Computed values

Compound, Space group, System, Functional, Remark, Result, experimental value
Bi₂O₂Se, #139, -, MACE-MPA-0 (machine-learned potential), -, minimum optical phonon frequency ω_min at the Γ point (imaginary modes negative) 26.74 cm-1, -
SiSn, #8, -, PBEsol, -, volume 21.2 Å³ per atom, -
Sc2O3, R3m, "+2.4% uniaxial strain along [11-20], other dimensions held", CHGNet 0.3.0 (machine-learned potential), -, E(ε) − E(0) 5.494 meV/atom; stress along the uniaxial loading direction (positive for tension) 5.679 GPa, -
SiO2, I41/amd, -, GW (G0W0@PBE), -, theoretical E_gap 8.97 eV, SiO2 (amorphous): band gap 9.1 eV
Ga2AsSb, P-4m2, at 0.5 GPa, MS2, -, theoretical E_gap 0.38 eV, "GaAs0.5Sb0.5 (alloy, F-43m) at ambient pressure: band gap 0.81 eV"
In3Ga5Sb8, Pm, +1% uniaxial strain along [001], PBE, -, theoretical E_gap 0.00 eV, -
InGa₃TeSe₃, #156, -, PBE+D3(BJ), without LO-TO splitting, highest phonon wavenumber at q = 0 (without LO–TO splitting) 294 cm-1, -
K₃ScCl₆, #225, -, r²SCAN, -, volume 31.3 Å³ per atom, -
WP, P63mc, -, PET-MAD-S 1.6 (machine-learned potential), -, C11 126.6 GPa; C12 75.79 GPa; C13 125.5 GPa; C33 385.1 GPa; C44 0.24 GPa, -
InGa₃As₂Sb₂, #6, "biaxially strained by -3% in the (001) plane, cell otherwise fixed", PBE, -, density of electronic states g(E) within roughly 0.2 eV on either side of the Fermi level 0.073 states/eV per atom; E(ε) − E(0) 20.14 meV/atom; average in-plane stress (σ_xx + σ_yy)/2 (tensile > 0) -3.930 GPa, -
wurtzite MgTe, -, +3% biaxial strain parallel to (10-10), HSE06, -, theoretical E_g (direct) 2.930 eV, "unstrained MgTe (β, wurtzite, P63mc): band gap 3.49 eV (direct)"
CdZnCl₄, -, "two-dimensional structure, +2% in-plane biaxial strain", r²SCAN, -, electron affinity χ 3.74 eV, -
PbFCl-type ZrOS, -, -1.2% biaxial strain parallel to (110), PBEsol, -, harmonic average of the effective mass of holes over crystal directions 0.464 m0; E(ε) − E(0) 4.504 meV/atom; average in-plane stress (σ_xx + σ_yy)/2 (tensile > 0) -4.569 GPa, -
CuIn2GeO6, P-6m2, -, r²SCAN, doubtful, density of electronic states g(E) within roughly 0.2 eV on either side of the Fermi level 0.098 states/eV per atom; electron spin polarization in an energy window around E_F -36.74 %, -
beta-InSe, P63/mmc, "-4.5% biaxial strain in the (0001) plane, other dimensions held", r2SCAN+D3(BJ)-ATM, -, harmonic average of the effective mass of holes over crystal directions 0.315 m0; E(ε) − E(0) 38.26 meV/atom; average in-plane stress (σ_xx + σ_yy)/2 (tensile > 0) -5.020 GPa, "unstrained InSe (3-layer polytype, R3m): hole mass 0.73 m_e (in the basal plane, photoluminescence of acceptor levels)"
WHf₂SnS₈, #12, -, PBEsol, -, volume 22.0 Å³ per atom, -
Th₃Al₂, #127, -1.5% biaxial strain parallel to (001), PBEsol, -, minimum optical phonon frequency ω_min at the Γ point (imaginary modes negative) 41.09 cm-1, -
NaAu₄Bi₂, #166, -, PBE, -, density of electronic states g(E) within roughly 0.2 eV on either side of the Fermi level 0.286 states/eV per atom, -
Pb₄Se₃Te, #44, -, PBEsol, -, theoretical E_g (direct) 0.949 eV, -
BaCaSn₂O₆, #123, -, r²SCAN, -, ΔE_f -2.43 eV atom⁻¹, -
Ti₃MoAl₈, #44, "biaxially strained by +3% in the (001) plane, cell otherwise fixed", PBEsol, -, density of electronic states g(E) within roughly 0.4 eV on either side of the Fermi level 0.604 states/eV per atom; E(ε) − E(0) 22.36 meV/atom; average in-plane stress (σ_xx + σ_yy)/2 (tensile > 0) 7.348 GPa, -
Y₂CaSe₄, #227, -, PBE, -, minimum optical phonon frequency ω_min at the Γ point (imaginary modes negative) 46.21 cm-1, -
La2RuAlO6, P4/mmm, -, PET-OMat-S (machine-learned potential), -, minimum optical phonon frequency ω_min at the Γ point (imaginary modes negative) -177.7 cm-1, -
HfTiS₂Se₂, -, "two-dimensional structure, +1.6% in-plane biaxial strain", revTPSS, -, electron affinity χ 5.46 eV, -